With PBEsol, we obtain for tetragonal FeLa₄Mn₃Si₄ in I4̄2m, tetragonal a lattice parameter a of 5.754 angstrom, a length of lattice vector c of 14.22 angstrom, a mass density of 6.266 g/cc and an average nearest-neighbor distance ⟨d_NN⟩ of 2.571 angstrom.
With PBEsol, we obtain for WSiC2 in P3m1 (-2.4% biaxial strain in the (0001) plane) a lattice parameter a of 3.014 angstrom, a length of lattice vector c of 5.654 angstrom, a mass density of 8.810 g/cc, an average nearest-neighbor distance ⟨d_NN⟩ of 1.909 angstrom, a shortest center-to-vertex distance in the Si coordination polyhedron of 1.843 angstrom and a distance from silicon to the furthest atom in its first coordination sphere of 1.930 angstrom.
Calculations on tetragonal FeLa₂O₆Ti in P4/mmm, tetragonal with PBE yield a lattice parameter a of 5.594 angstrom, a length of lattice vector c of 3.912 angstrom, a mass density of 6.478 g/cc, an average nearest-neighbor distance ⟨d_NN⟩ of 2.111 angstrom, a shortest center-to-vertex distance in the Fe coordination polyhedron of 1.956 angstrom and a distance from iron to the furthest atom in its first coordination sphere of 2.019 angstrom.
Calculations on orthorhombic InNbV₂ in Ama2, orthorhombic ((001) biaxial strain, ε = -0.75%) with PBE yield a lattice parameter a of 5.034 angstrom, a length of lattice vector b of 6.811 angstrom, a length of lattice vector c of 7.754 angstrom, a mass density of 7.735 g/cc, an average nearest-neighbor distance ⟨d_NN⟩ of 2.618 angstrom and a shortest center-to-vertex distance in the Nb coordination polyhedron of 2.580 angstrom.
With PBEsol, we obtain for orthorhombic O₆Si₂Ti in C222, orthorhombic ((100) biaxial strain, ε = -1.5%) a lattice parameter a of 5.255 angstrom, a length of lattice vector b of 9.314 angstrom, a length of lattice vector c of 5.754 angstrom, a mass density of 2.358 g/cc, an average nearest-neighbor distance ⟨d_NN⟩ of 1.646 angstrom and a shortest center-to-vertex distance in the O coordination polyhedron of 1.626 angstrom.
With r2SCAN, we obtain for monoclinic C₅Ge₄Si₅ in Cm, monoclinic (-2.4% [100] uniaxial strain) a lattice parameter a of 15.00 angstrom, a length of lattice vector b of 3.324 angstrom, a length of lattice vector c of 8.092 angstrom, a mass density of 4.310 g/cc, an average nearest-neighbor distance ⟨d_NN⟩ of 1.911 angstrom and a shortest center-to-vertex distance in the Si coordination polyhedron of 1.915 angstrom.
With PBEsol, we obtain for CoPt2Ni in Pmmm (-1.5% biaxial strain in the (100) plane) a lattice parameter a of 2.697 angstrom, a length of lattice vector b of 3.566 angstrom, a length of lattice vector c of 5.256 angstrom, a mass density of 16.68 g/cc, an average nearest-neighbor distance ⟨d_NN⟩ of 2.593 angstrom and a shortest center-to-vertex distance in the Ni coordination polyhedron of 2.594 angstrom.
Calculations on orthorhombic Fe₂Mo₂NbSc in Imm2, orthorhombic with PBEsol yield a lattice parameter a of 5.040 angstrom, a length of lattice vector b of 5.158 angstrom, a length of lattice vector c of 6.870 angstrom, a mass density of 8.210 g/cc, an average nearest-neighbor distance ⟨d_NN⟩ of 2.611 angstrom and a shortest center-to-vertex distance in the Nb coordination polyhedron of 2.870 angstrom.
Calculations on Li2ZrTeO6 in R3 with r2SCAN yield a lattice parameter a of 5.161 angstrom, a length of lattice vector c of 13.89 angstrom, a mass density of 5.110 g/cc and an average nearest-neighbor distance ⟨d_NN⟩ of 1.947 angstrom. Measurements on Li2ZrTeO6 (R3) find a = 5.172, c = 13.847 Å (powder XRD).
With r2SCAN, we obtain for hexagonal AlInO₃ in P6₃/mmc, hexagonal ((0001) biaxial strain, ε = -1.5%) a lattice parameter a of 3.204 angstrom, a length of lattice vector c of 12.04 angstrom, a mass density of 5.889 g/cc, an average nearest-neighbor distance ⟨d_NN⟩ of 1.928 angstrom, a shortest center-to-vertex distance in the O coordination polyhedron of 1.850 angstrom and a distance from oxygen to the furthest atom in its first coordination sphere of 1.890 angstrom.
With PBEsol, we obtain for rhombohedral IrPtSi₄ in R3̄m, rhombohedral (2 GPa) a lattice parameter a of 4.022 angstrom, a length of lattice vector c of 19.77 angstrom, a mass density of 8.989 g/cc, an average nearest-neighbor distance ⟨d_NN⟩ of 2.445 angstrom and a ⟨d_NN⟩ (Pt site, 8-fold coordination) of 2.485 angstrom.
With PBE, we obtain for orthorhombic AsIn₅P₄ in Imm2, orthorhombic a lattice parameter a of 4.248 angstrom, a length of lattice vector b of 21.23 angstrom, a length of lattice vector c of 5.999 angstrom, a mass density of 4.745 g/cc and an average nearest-neighbor distance ⟨d_NN⟩ of 2.588 angstrom.
Calculations on Ga5P4Sb in I-4m2 with PBEsol yield a lattice parameter a of 3.940 angstrom, a length of lattice vector c of 27.86 angstrom, a mass density of 4.565 g/cc and an average nearest-neighbor distance ⟨d_NN⟩ of 2.394 angstrom.
Calculations on orthorhombic vanadium oxytrifluoride in Pnc2, orthorhombic ((100) biaxial strain, ε = -0.75%) with PBE+D3(BJ) yield a lattice parameter a of 4.885 angstrom, a length of lattice vector b of 4.888 angstrom, a length of lattice vector c of 11.41 angstrom, a mass density of 3.023 g/cc, an average nearest-neighbor distance ⟨d_NN⟩ of 1.777 angstrom and a shortest center-to-vertex distance in the F coordination polyhedron of 1.720 angstrom. Experimentally, unstrained VOF3 (phase not stated) has a density of 2.459 g/cm³ (293 K, pycnometry).
With PBE, we obtain for rhombohedral MoO₆TaV₂ in R3, rhombohedral (remark: doubtful) a lattice parameter a of 5.006 angstrom, a length of lattice vector c of 15.15 angstrom, a mass density of 7.195 g/cc and an average nearest-neighbor distance ⟨d_NN⟩ of 2.037 angstrom.
Calculations on tetragonal Au₂Ti in I4/mmm, tetragonal ((001) biaxial strain, ε = +0.8%) with PBEsol yield a lattice parameter a of 3.441 angstrom, a length of lattice vector c of 8.404 angstrom, a mass density of 14.75 g/cc, an average nearest-neighbor distance ⟨d_NN⟩ of 2.788 angstrom, a shortest center-to-vertex distance in the Ti coordination polyhedron of 2.802 angstrom and a distance from titanium to the furthest atom in its first coordination sphere of 2.811 angstrom. Experiment gives unstrained Au2Ti (I4/mmm) a = 3.419 Å.